DFT results

We ran GGA-PBEsol on a (110)-oriented surface of L10 iron platinum (space group P4/mmm) (5.7 Å film) and found that its magnetization M is 1.76 μB per atom. When AlB2-type titanium diboride (space group P6/mmm) is calculated with PET-MAD-S 1.6 (machine-learned potential), the V/N is 8.5 Å³/atom. Experiment gives TiB2 (P6/mmm) a volume of 8.55 Å³/atom (diffraction). We ran HSE06@PBE on a sheet of W2Se3Te (remark: doubtful) and found that its electron affinity χ is 3.07 eV. We ran GGA-PBEsol on the (110) surface of MnPtAs (space group F-43m) (8.4 Å film) and found that its density of electronic states g(E) within roughly 0.2 eV on either side of the Fermi level is 0.393 states/eV per atom, its DOS spin polarization near EF is 54.58 % and its maximum spin magnetic moment on a single atom is 3.795 μ_B. We ran r²SCAN on Te incorporated on the As sublattice (site 2 of 2) in Al4PAs3 (space group Pmm2) (1 in 12) and found that its unit-cell parameter a is 3.998 angstrom, its lattice constant b is 8.003 angstrom, its lattice parameter c is 5.628 angstrom, its ⟨d⟩ from the doped site to its 4 NNs is 2.708 angstrom and its relative variation of the volume per atom is 1.216 %. We ran GGA-PBE on a (001)-oriented surface of scheelite-type zirconium silicate (5.3 Å film) and found that its ionisation energy is 7.35 eV. We ran GGA-PBEsol on N substituting for O (site 6 of 6) in MgCdZn4O6 (space group P3m1) (16.7% N) and found that its calculated gap between the highest occupied and lowest unoccupied levels is 0.000 eV. When O incorporated on the N sublattice (site 1 of 2) in beta-silicon nitride (space group P63/m) (1 in 24) is calculated with SevenNet-l3i5 (machine-learned potential), the substitution energy E_sub is -1.60 eV. We ran LDA on a (100)-oriented surface of Zr2SiGe (space group Pmn21) (11.5 Å film) and found that its vacuum work function is 3.78 eV. When awaruite (Ni3Fe) is calculated with GGA-PBEsol, the magnetization M is 1.20 μB per atom. As measured, it has a saturation moment per atom of 1.22 μB (single crystal, 300 K, atomically ordered, volume magnetization). When a sheet of Pt2Se3Te (space group P3m1) (2 layers) is calculated with PBE+D3(BJ) (remark: doubtful), the density of electronic states g(E) within roughly 0.2 eV on either side of the Fermi level is 0.239 states/eV per atom. When thortveitite-type Mn2P2O7 (space group C2/m) is calculated with PBE+U, the V/N is 11.9 Å³/atom. Experimentally, Mn2P2O7 (C2/m) has a volume of 11.45 Å³/atom (diffraction). We ran LDA on a (11-20)-oriented surface of HfNbCN (space group R3m) (9.4 Å film) and found that its specific surface energy is 3.31 J/m2. When B2NAs (space group C2/m) is calculated with GGA-PBE, the V/N is 11.3 Å³/atom. When a (110)-oriented surface of Fe2PtNi3 (space group P4/mmm) (7.3 Å film) is calculated with GGA-PBEsol, the mean nearest-neighbour distance is 2.429 angstrom, the vertical distance between the film's topmost and bottommost nuclei is 5.712 angstrom and the smallest interatomic separation is 2.395 angstrom. When a 2D form of Sn2GeSe6 (space group C2/m) (3 layers) is calculated with PBE+D3(BJ), the cleaving energy is 0.38 J/m2.